First-principles data

Co3AgCuIn in P-6m2 (at 2.5 GPa) was studied in PBEsol, where its average volume per atom equals 13 Å^3/atom. Within PBEsol, Al2YLaO6 in R32 ([11-20] axis strained uniaxially by +1.2%) is found to have an average volume per atom of 11 Å^3/atom. Within GFN1-xTB (tight binding), zinc-blende aluminum arsenide (ε_biax = -4.5% in the (001) plane) is found to have an average volume per atom of 21 Å^3/atom. Experimentally, unstrained AlAs (F-43m) has a volume of 22.67 Å³/atom (diffraction). Within PBE, ScGeSbTe4 in Cmme (ε_biax = +0.8% in the (001) plane) is found to have an average volume per atom of 31 Å^3/atom. Mo2Se3Te in P3m1 ([11-20] axis strained uniaxially by +1.2%) was studied in PBE+D3(BJ), where its average volume per atom equals 21 Å^3/atom. Hf2PbBaO6 in P4/mmm (ε_biax = -3% in the (001) plane) was studied in LDA, where its average volume per atom equals 13 Å^3/atom. Within PBEsol, Fe3Se4 (triiron tetraselenide) in C2/m (nonmagnetic calculation) is found to have an average volume per atom of 15 Å^3/atom. Experiment gives Fe3Se4 (C2/m) a volume of 17.70 Å³/atom (diffraction). ReMoTe4 in P-6m2 (external pressure of 4 GPa) was studied in rVV10, where its average volume per atom equals 25 Å^3/atom. B2 RuTa in Pm-3m was studied in PBE, where its average volume per atom equals 16 Å^3/atom. Experiment gives it a volume of 16.19 Å³/atom (diffraction). GeSi2N4 in Pm (external pressure of 10 GPa) was studied in GFN1-xTB (tight binding), where its average volume per atom equals 11 Å^3/atom. rock-salt indium nitride in Fm-3m was studied in PBE, where its average volume per atom equals 13 Å^3/atom. In experiments on InN (P63mc), the volume is 15.39 Å³/atom (diffraction). Within PET-OMAD-S (machine-learned potential), Sn2CSi in R3m (ε_biax = +0.5% in the (0001) plane) is found to have an average volume per atom of 21 Å^3/atom. Within PET-OMAD-S (machine-learned potential), Si2N2O (disilicon dinitride oxide) in Cmc21 (ε_biax = +1.2% in the (010) plane) is found to have an average volume per atom of 12 Å^3/atom. Measurements on unstrained Si2N2O (Cmc21) find a volume of 11.82 Å³/atom (diffraction). Within SevenNet-0 (machine-learned potential), GeZrO3 in Pm-3m is found to have an average volume per atom of 14 Å^3/atom. Within SCAN, cubic lead titanate (relaxed from Pm-3m) is found to have an average volume per atom of 12 Å^3/atom. Measurements on PbTiO3 (P4mm) find a volume of 12.66 Å³/atom (90 K, diffraction). Within PBE, AlGaS3 in C2/m is found to have an average volume per atom of 20 Å^3/atom.